Benchmark for C6H3O2NCl2 (P-1)

Volume. Calculations give 12.34 Å³/atom with r²SCAN+rVV10. Measurements give 12.94 Å³/atom (150 K, diffraction).